Formula; Space group; Theory; Cell volume per atom [A^3/atom]; expt.
ScPdO2; P6_3/mmc; r2SCAN; 13.1; -
KVAs; P4/nmm; r2SCAN+rVV10; 24.5; -
MoMgBa2O6; P-3m1; r2SCAN+U; 14.8; -
RuNiKO4; Pm; HSE06; 13.9; -
OsSrF8; P-42m; r2SCAN; 12.6; -
SrBaSiO4; Pnma; r2SCAN; 14.8; -
Cr2BPS6; R3; PBE; 20.5; -
CuBa2TlO5; P4/mmm; r2SCAN; 15.3; volume 15.71 Å³/atom (diffraction)